Computed values

trigonal ordered In0.375Ga0.625Te0.375Se0.625 [P3m1, trigonal], (0001) in-plane biaxial strain of +3%
functional: PBE+D3(BJ)
volume: 29.3 Å³/atom

monoclinic Y2Cl3 (yttrium sesquichloride) [C2/m, monoclinic]
functional: HSE06@PBE
calculated smallest direct gap: 1.363 eV
measured: optical gap 1.14 eV (at room temperature, from optical reflectance, on a pressed powder)

cubic In2Pb [Fm-3m, cubic]
functional: PET-MAD-S 1.6 (machine-learned potential)
lowest optical phonon at the zone centre (negative if imaginary): 71.70 cm⁻¹

orthorhombic ordered AlP0.25As0.75 [Fmm2, orthorhombic]
functional: GGA-PBE
lattice constant a: 8.031 Å
lattice constant b: 8.036 Å
lattice constant c: 11.35 Å
density: 3.299 g/cm³
mean distance to the nearest neighbour: 2.431 Å

hexagonal Pt6PbSi2 [P-6, hexagonal]
functional: GGA-PBEsol
density of states within about 0.2 eV of the Fermi level: 0.191 states/eV per atom

β-tungsten
functional: r²SCAN
density of states within about 0.2 eV of the Fermi level: 0.270 states/eV per atom
energy relative to the fcc structure: -448.9 meV/atom

α-titanium, +2.25% strain applied along the [0001] axis
functional: PET-OMAD-S (machine-learned potential)
volume: 16.9 Å³/atom
measured: unstrained Ti (P63/mmc): volume 17.64 Å³/atom (diffraction)

orthorhombic FeNiB2 [Amm2, orthorhombic], +1% strain applied along the [010] axis
functional: GGA-PBEsol
lattice constant a: 2.978 Å
lattice constant b: 2.880 Å
lattice constant c: 7.252 Å
density: 7.269 g/cm³
mean distance to the nearest neighbour: 1.945 Å
shortest distance from Ni to its first shell of neighbours: 2.064 Å